Computed values

We ran HSE06@PBE on a (001)-oriented surface of SiGe (space group Pmma, No. 51) (film thickness: 11.0 Å, termination: H) and found that its calculated E_g is 1.7 eV. Experimentally, Si0.5Ge0.5 (alloy, amorphous) has an optical gap of 1.45 eV (film, hydrogenated a-Si,Ge:H, about 50 at.% Ge, glow discharge, Tauc plot).
When an As atom occupying a Si lattice site (As_Si) (site 1 of 7) in GeSi₇ (space group Pm, No. 6) (1 in every 28 substituted) is calculated with LDA (remark: doubtful: it includes the strain energy of another functional's geometry), the ΔE_sub is 0.5 eV.
We ran r2SCAN on PbSiGe₂ (space group Cm, No. 8) and found that its density of states N(E) averaged over approximately E_F ± 0.2 eV is 0.068 states/eV per atom.
When a sheet of Fe2PBr (space group P4mm) (2 layers) is calculated with rev-vdW-DF2, the mean nearest-neighbor separation is 2.349 Å, the z_max − z_min of the atomic positions is 9.149 Å and the average interlayer spacing is 5.813 Å.
When a (112̄0)-oriented surface of indium aluminum nitride (InAl₃N₄) (space group P3m1, No. 156) (8.0 Å thick layer) is calculated with PBEsol, the E_surf is 1.8 J/m2.
We ran LDA on a 2D slab of platinum cadmium antimonide (PtCdSb₃) (space group I4mm, No. 107) (2L) and found that its density of states N(E) averaged over approximately E_F ± 0.2 eV is 0.515 states/eV per atom.
When a (101̄0)-oriented surface of La₃ScIn₂ intermetallic (space group P3̄m1, No. 164) (14.4 Å thick layer) is calculated with PET-MAD-S 1.6 (machine-learned potential), the E_surf is 1.0 J/m2.
When zirconium nitride fluoride (space group F4̄3m, No. 216) is calculated with PBE (remark: doubtful: it includes the strain energy of another functional's geometry), the enthalpy of formation is -2.3 eV/atom.
We ran r2SCAN on a neutral missing Si atom (v_Si) (next to 5 Ge and 5 W) in WGeSi (space group Cm, No. 8) (36-atom supercell) and found that its mean outward relaxation of the nearest neighbours around the defect is -0.034 Å and its largest host-atom relaxation distance is 0.193 Å.
We ran AM05 on a neutral Si-on-Cu antisite defect (Si_Cu) in stannite Cu₂HgSiTe₄ (space group I4̄2m, No. 121) (32-atom cell, chemical potentials of the pure elements) (remark: doubtful: it includes the strain energy of another functional's geometry) and found that its formation enthalpy is 2.0 eV.
When CdI2 (space group R-3m) is calculated with CHGNet 0.3.0+D3(BJ) (machine-learned potential), the atomic volume is 36 Å³ per atom. Experiment gives CdI2 (P3m1) a volume of 35.47 Å³/atom (diffraction).
When a (101̄0)-oriented surface of Co₂AlPb₂ intermetallic (space group P3̄m1, No. 164) (10.4 Å thick layer) is calculated with LDA, the density of states N(E) averaged over approximately E_F ± 0.2 eV is 0.957 states/eV per atom.
When the (010) surface of PdNiGeSi (space group Pmc21) (5.9 Å film) is calculated with SevenNet-0 (machine-learned potential), the E_surf is 1.4 J/m2.
When a (110)-oriented surface of CoNiGeSi (space group Pmm2, No. 25) (6.7 Å thick layer) is calculated with PBEsol (remark: doubtful: the cell's symmetry or starting geometry may have kept it from a lower structure), the E_surf is 1.3 J/m2.
When a (111)-oriented surface of Rb₂SbCl₆ (space group Fm3̄m, No. 225) (5.8 Å thick layer) is calculated with PBEsol, the E_surf is 0.1 J/m2.
We ran PBEsol on a (110)-oriented surface of Ta₂CuAl intermetallic (space group Pmmm, No. 47) (4.6 Å thick layer) and found that its density of states N(E) averaged over approximately E_F ± 0.2 eV is 1.161 states/eV per atom.
We ran PBE on a (112̄0)-oriented surface of Al₂PAs (space group P3m1, No. 156) (15.7 Å thick layer) and found that its E_vac − E_VBM is 5.4 eV.
We ran rev-vdW-DF2 on a neutral missing Mo atom (v_Mo) in tungsten molybdenum sulfide (WMoS₄) (space group P6̄m2, No. 187) (24-atom supercell) and found that its mean outward relaxation of the nearest neighbours around the defect is -0.007 Å and its largest host-atom relaxation distance is 0.034 Å.
We ran HSE06@PBE on Cd₂SeTe (space group Cm, No. 8) and found that its calculated E_g is 0.9 eV.
We ran PBEsol on a neutral missing Ge atom (v_Ge) (site 4 of 5) in SnSi₄Ge₅ (space group R3m, No. 160) (30-atom cell, chemical potentials of the pure elements) and found that its formation enthalpy is 2.5 eV.
When vanadium tantalum niobium carbide (VTaNbC₃) (space group P3m1, No. 156) is calculated with r2SCAN, the density of states N(E) averaged over approximately E_F ± 0.4 eV is 0.419 states/eV per atom.
We ran r2SCAN on a Hg atom occupying a Zn lattice site (Hg_Zn) (site 1 of 2) in Cd₂Zn₂S₃Se (space group P3m1, No. 156) (1 in every 8 substituted) (remark: doubtful: it includes the strain energy of another functional's geometry) and found that its ΔE_sub is 1.4 eV.
We ran r2SCAN+D3(BJ) on a 2D slab of hexagonal gallium(II) telluride (space group P6₃/mmc, No. 194) (2L) and found that its cleavage energy E_cl is 0.2 J/m2.
When a (010)-oriented surface of SnSiO₄ (space group P2₁/c, No. 14) (9.1 Å thick layer) is calculated with HSE06, the E_vac − E_VBM is 9.1 eV.
When a sheet of Ge4H (with Br for the outermost H) is calculated with HSEsol, the E_vac − E_VBM is 5.9 eV.
We ran HSE06@PBE on a neutral O vacancy (site 2 of 3) in MgZn2O3 (space group P21) (24-atom cell) and found that its calculated largest gap near E_F is 2.468 eV and its calculated energy gap between occupied and unoccupied states is 2.468 eV. Experiment gives MgZn2O3 (alloy, P63mc) a band gap of 3.99 eV (film, optical transmission).
We ran PBE on a neutral H interstitial in β-Ge3N4 (space group P63/m) (28-atom cell) and found that its largest host-atom relaxation distance is 0.192 Å.
When Ni substituting for Ru in RuB2 (space group Pmmn) (1 in 8) is calculated with PBEsol, the ΔE_sub is 1.5 eV.
We ran PBEsol on In₆SbAs₄P (space group Cm, No. 8) and found that its atomic volume is 29 Å³ per atom.
We ran PBEsol on an Y atom occupying a Hf lattice site (Y_Hf) (site 2 of 2) in hafnium zirconium titanium silicide (Hf₂ZrTiSi₄) (space group Pm, No. 6) (ε_biaxial = +4.5%, strain plane (001) in the ordered-cell basis, Y doping level 12.5%) and found that its density of states N(E) averaged over approximately E_F ± 0.4 eV is 0.356 states/eV per atom.
We ran HSE06@PBE on a neutral missing Se atom (v_Se) (site 2 of 3) in W₄S₅Se₃ (space group Cm, No. 8) (24-atom supercell) and found that its calculated largest gap near E_F is 0.983 eV and its calculated energy gap between occupied and unoccupied states is 0.983 eV.
When a (110)-oriented surface of Co₃Pd₂ intermetallic (space group I4/mmm, No. 139) (3.7 Å thick layer) is calculated with PBEsol, the net magnetic moment μ is 1.3 Bohr magnetons per atom.